Within DFT (PBE), BaZnP$_2$O$_7$ in P$\bar{1}$ is found to have a static dielectric constant of 10.1.
Ca2AlTaO6 in P21/c was studied in r2SCAN+rVV10, where its static dielectric constant equals 20.4. When Ca(Al0.5Ta0.5)O3 (alloy, perovskite, P21/c) is measured, the static permittivity is 20 (ceramic, microwave frequency).
Within DFT (PBE), tetragonal KN3 in I4/mcm is found to have a static dielectric constant of 6.4. As measured, it has a static permittivity of 6.9.
Within r2SCAN0, rhombohedral KIO$_3$ is found to have a static dielectric constant of 9.4. Measurements on KIO3 (P1) find a static permittivity of 10 (293 K, at 100 kHz).
Within r2SCANh, Ba$_3$V$_4$O$_{13}$ in C2/c is found to have a static dielectric constant of 9.6. As measured, it has a static permittivity of 9.6 (polycrystal, microwave dielectric measurement).
Within BLYP, SmNbO4 in C2/c is found to have a static dielectric constant of 16.7. Experimentally, it has a static permittivity of 17.3 (polycrystal, 95.6% dense, Hakki-Coleman microwave resonator).
Within r2SCAN+rVV10, NaCl-type KBr is found to have a static dielectric constant of 4.5. Measurements on it find a static permittivity of 4.9 (B1, 10^2 to 10^10 Hz).
Within DFT (PBEsol), monazite NdPO$_4$ is found to have a static dielectric constant of 11.4. Experimentally, NdPO4 (P21/c) has a static permittivity of 10.3 (ceramic, microwave frequency).
Within r2SCAN+D4, B1 PbS is found to have a static dielectric constant of 257.0. Experiment gives PbS (Fm-3m) a static permittivity of 172 (300 K, low frequency).
B1 LiF was studied in r2SCANh, where its static dielectric constant equals 8.4. In experiments on it, the static permittivity is 9.036 (single crystal, 293 K, at about 10 MHz, constant stress).
KF in Fm-3m was studied in PBE0, where its static dielectric constant equals 6.0. Experiment gives it a static permittivity of 5.58 (NaCl structure, 350 K).
Within RPBE, cubic double perovskite Ba$_2$MgWO$_6$ is found to have a static dielectric constant of 28.6. Experiment gives it a static permittivity of 19 (complex perovskite, at microwave frequency).
chalcopyrite CdGeP$_2$ in I$\bar{4}$2d was studied in PBE+D3, where its static dielectric constant equals 14.7. In experiments on it, the static permittivity is 12.02 (chalcopyrite).
Within HSEsol, zinc-blende AlP in F-43m is found to have a static dielectric constant of 9.4. In experiments on it, the static permittivity is 9.8 (compilation).
Within r2SCAN+D4, NaI in Fm-3m is found to have a static dielectric constant of 6.8. As measured, it has a static permittivity of 7.28 (NaCl type).
Within r2SCAN+rVV10, sphalerite-type CdTe is found to have a static dielectric constant of 10.5. Measurements on CdTe (F-43m) find a static permittivity of 10.2 (zincblende, 300 K).
Within BLYP, trigonal Se (remark: it relaxed far from the starting structure) is found to have a static dielectric constant of 2.2. In experiments on Se (P3221), the static permittivity is 8.5 (trigonal).
ZnTe in F$\bar{4}$3m was studied in revPBE, where its static dielectric constant equals 12.3. Experiment gives it a static permittivity of 10.4 (zincblende).
Within HSEsol, spinel MnFe2O4 in Fd-3m is found to have a static dielectric constant of 17.6. In the lab, MnFe2O4 (Fd-3m) shows a static permittivity of 15 (jacobsite, mineral, radio to microwave frequency).
gahnite (ZnAl$_2$O$_4$) was studied in revPBE+D3, where its static dielectric constant equals 9.0. In experiments on it, the static permittivity is 8.5 (spinel, ceramic, at microwave frequency).
Within revPBE, BaEr$_2$ZnO$_5$ in Pnma is found to have a static dielectric constant of 24.3. In the lab, it shows a static permittivity of 16.3 (ceramic, at 9.9 GHz).
cubic perovskite SrGeO$_3$ was studied in r2SCAN meta-GGA, where its static dielectric constant equals 20.4. Experiment gives it a static permittivity of 100 (perovskite, approximate, powder compact, capacitance at 100 kHz, decompressed high-pressure phase, far-IR reflectivity and capacitance).
spinel ZnCr$_2$O$_4$ was studied in r2SCAN+D3, with HSE06's ε∞, where its static dielectric constant equals 9.2.
Mg2Si in Fm-3m was studied in r2SCAN+D3, where its static dielectric constant equals 19.1. In experiments on it, the static permittivity is 18.8.